Simulation summary

formula & symmetry & case & functional & remark & result & experiment \\
\hline
ScTaGe4 & #22 & +0.8% uniaxial strain along [100] & vdW-DF-cx & - & calculated bandgap 0.00 eV & - \\
orthorhombic tridymite (silicon dioxide) & #20 & -0.5% uniaxial strain along [100] & DFT (PBE) & - & unit-cell parameter a 5.008 Å; lattice constant b 8.900 Å; unit cell dimension c 8.375 Å; ρ 2.138 g/cm3; nearest-neighbor distance averaged over all atoms 1.621 Å; distance from silicon to the closest atom in its first coordination shell 1.616 Å & SiO2 (C2221): a = 5.034, b = 8.755, c = 8.212 Å (diffraction, on the paper's own axes); unstrained SiO2 (α-tridymite, C2221): density 2.26 g/cm³ (natural mineral) \\
Pb3Zr2TiO9 & #38 & -4.5% biaxial strain in the (100) plane & r²SCAN0 & doubtful: the step to a band edge, which was taken from another method's bands, may not hold here & calculated bandgap 4.87 eV & - \\
Sr3HfSn2O9 & P4/mmm & on the lattice of Sr3HfTi2O9 & r2SCAN meta-GGA & - & effective mass of electrons 0.33 m0 & - \\
TaNbO5 & #11 & +3.38% shear strain between [100] and [010] & DFT (PBEsol) & - & effective mass of electrons 0.57 m0 & - \\
WPt2Si3 & Pmc21 & - & PET-OMat-S (machine-learned potential) & without LO-TO splitting & maximum zone-center phonon frequency (no LO-TO splitting) 410 1/cm & - \\
VW2 & #69 & -0.8% biaxial strain in the (001) plane & DFT (PBEsol) & - & V/N 14.7 A^3/atom & - \\
ZrNiCu & #189 & -1.5% uniaxial strain along [1-100] & DFT-LDA & - & density of states N(E) averaged over approximately EF ± 0.2 eV 0.763 states/eV per atom & - \\
ordered Sn0.5Ge0.5O2 & #119 & -1.2% uniaxial strain along [001] & DFT (PBE) & - & mean lateral strain ε_lat 0.408 % & - \\
ZrTi3Si3Ge & Pm & -1.5% biaxial strain in the (010) plane & DFT (PBEsol) & - & V/N 15.2 A^3/atom & - \\
CrMnO4 & Cmmm & - & DFT-LDA & - & magnetization M 0.44 μB/atom & Mn0.5Cr0.5O2 (alloy, orthorhombically distorted rutile, CaCl2 type, Pnnm): saturation moment per atom 0.107 μB \\
Mg4S2SeTe & Cmmm & - & DFT (PBEsol) & - & ΔEf -1.19 eV/atom & - \\
CoCuSn8 & #21 & - & DFT (PBE) & - & density of states N(E) averaged over approximately EF ± 0.2 eV 0.399 states/eV per atom & - \\
GaAlN2 & P3m1 & - & GW (G₀W₀@PBE) & - & calculated minimum vertical band gap 4.061 eV & - \\
CsRbCuInCl6 & F-43m & - & PET-MAD-S 1.6 (machine-learned potential) & without LO-TO splitting & maximum zone-center phonon frequency (no LO-TO splitting) 270 1/cm & - \\
Ag2TaSbO6 & #148 & - & DFT (PBE) & without LO-TO splitting & maximum zone-center phonon frequency (no LO-TO splitting) 819 1/cm & - \\
ordered Zr2In0.5Al0.5N & #187 & - & DFT (PBEsol) & - & unit-cell parameter a 3.246 Å; unit cell dimension c 14.54 Å; ρ 6.695 g/cm3; nearest-neighbor distance averaged over all atoms 2.446 Å; distance from aluminum to the closest atom in its first coordination shell 2.970 Å; largest Al–ligand distance in the first coordination shell 3.246 Å & - \\
ZrTaGe2 & #47 & - & PET-OMAD-S (machine-learned potential) & - & B0 142 GPa & - \\
rock-salt scandium mononitride & #225 & +1.12% shear strain between [110] and [001] & PET-OMat-S (machine-learned potential) & - & strain-induced change in total energy 0.723 meV atom⁻¹; τ_shear 1.808 GPa & - \\
CSi2O6 & C222 & - & MACE-MPA-0 (machine-learned potential) & - & minimum optical phonon frequency ω_min at the Γ point (imaginary modes negative) -158.4 1/cm & - \\
cubic PbZrO3 & Pm-3m & - & r2SCAN meta-GGA & - & V/N 14.4 A^3/atom & PbZrO3 (Pbam): volume 14.25 Å³/atom (300 K, diffraction) \\
MoReS4 & #160 & at 3 GPa & r²SCAN+D3(BJ) & - & relative volume change -5.908 % & - \\
ordered W0.5Mo0.5O3 & #103 & +1% biaxial strain in the (110) plane & DFT (PBEsol) & doubtful & effective mass of electrons 0.24 m0 & - \\
Zn2SnSiO6 & R3 & +3% biaxial strain in the (11-20) plane, other dimensions held & PET-MAD-S 1.6 (machine-learned potential) & - & strain-induced change in total energy 26.14 meV atom⁻¹; mean in-plane stress σ∥ (positive = tensile) 13.21 GPa & - \\
ordered Ge0.875Si0.125 & #156 & -1.5% uniaxial strain along [11-20] & DFT (PBEsol) & - & mean lateral strain ε_lat 0.304 % & - \\
Ba2TiPbO6 & #38 & - & MACE-MPA-0 (machine-learned potential) & - & B0 84 GPa & - \\
Mn3Pt & #115 & -0.75% biaxial strain in the (001) plane & SevenNet-0 (machine-learned potential) & doubtful & strain-induced change in total energy 0.818 meV atom⁻¹; mean in-plane stress σ∥ (positive = tensile) -1.429 GPa & - \\
GeSi2 & #156 & -0.8% biaxial strain in the (11-20) plane & GFN1-xTB (tight binding) & - & V/N 22.5 A^3/atom & - \\
Na5AlSe2S2 & #4 & - & PET-OMat-S (machine-learned potential) & - & V/N 24.5 A^3/atom & - \\
TaW2 & #69 & - & DFT (PBE) & - & unit-cell parameter a 3.215 Å; lattice constant b 4.581 Å; unit cell dimension c 13.63 Å; ρ 18.15 g/cm3; nearest-neighbor distance averaged over all atoms 2.753 Å; distance from tantalum to the closest atom in its first coordination shell 2.798 Å & - \\
rhombohedral silver bismuth selenide & - & +2.4% uniaxial strain along [11-20] & DFT (PBEsol) & - & calculated bandgap 0.00 eV & unstrained AgBiSe2 (P-3m1): band gap 0.6 eV (at an unstated temperature) \\
Pb2NbRuO6 & #123 & -2.25% biaxial strain in the (001) plane & DFT-LDA & - & density of states N(E) averaged over approximately EF ± 0.2 eV 0.362 states/eV per atom; electron spin polarization in an energy window around EF -14.59 %; largest on-site spin moment 0.581 Bohr magnetons & - \\